DFT results

At the PET-OMAD-S (machine-learned potential) level, TiAl3-type NbGa3 shows a volume per atom of 15 A^3/atom. Measurements on it find a volume of 15.65 Å³/atom (293 K, diffraction).
At the PET-OMAD-S (machine-learned potential) level, anatase (titanium(IV) oxide) shows a volume per atom of 11 A^3/atom. Experiment gives it a volume of 11.17 Å³/atom (diffraction).
According to PBE, Pt7Sb (Fm-3m) has a volume per atom of 16 A^3/atom.
According to PBE, B1 yttrium monoarsenide has a volume per atom of 25 A^3/atom. Experimentally, it has a volume of 24.21 Å³/atom (diffraction).
At the PW91 level, tetragonal Si3 Sn1 (P-4m2) (-2.4% uniaxial strain along [100]) shows a volume per atom of 24 A^3/atom.
At the PET-OMAD-S (machine-learned potential) level, B1 sodium bromide (at 1 GPa) shows a volume per atom of 25 A^3/atom. In experiments on NaBr (Fm-3m) at ambient pressure, the volume is 26.64 Å³/atom (diffraction).
At the PBEsol level, tetragonal F1 Sb1 Sr1 Zn1 (P4/nmm) shows a volume per atom of 21 A^3/atom.
According to PET-OMAD-S (machine-learned potential), ZnO (F-43m) (+3% biaxial strain in the (111) plane) has a volume per atom of 12 A^3/atom. In the lab, unstrained ZnO (P63mc) shows a volume of 11.90 Å³/atom (293 K, diffraction).
According to PBEsol, cubic Br4 K3 Na1 (Pm-3m) has a volume per atom of 33 A^3/atom.
At the PBE+D3(BJ) level, hexagonal Au1 Ge1 Li1 (P6_3/mmc) shows a volume per atom of 16 A^3/atom.
At the PBE+D3(BJ) level, rock-salt strontium monosulfide (Fm-3m) (+1.5% biaxial strain in the (001) plane) shows a volume per atom of 28 A^3/atom. Experiment gives unstrained SrS (Fm-3m) a volume of 27.14 Å³/atom (diffraction).
According to PBEsol, WMo2Ru (Fm-3m) has a volume per atom of 15 A^3/atom.
According to PET-OMAD-S (machine-learned potential), vacancy-ordered double perovskite cesium chlorostannate has a volume per atom of 31 A^3/atom. As measured, Cs2SnCl6 (Fm-3m) has a volume of 30.78 Å³/atom (diffraction).
According to PET-OMat-S (machine-learned potential), sphalerite zinc monoselenide has a volume per atom of 24 A^3/atom. As measured, it has a volume of 22.55 Å³/atom (diffraction).
At the optB88-vdW level, 3C-carborundum (F-43m) shows a volume per atom of 10 A^3/atom. As measured, it has a volume of 10.35 Å³/atom (diffraction).
According to PBEsol, B3 aluminum monophosphide (-1% uniaxial strain along [001]) has a volume per atom of 20 A^3/atom.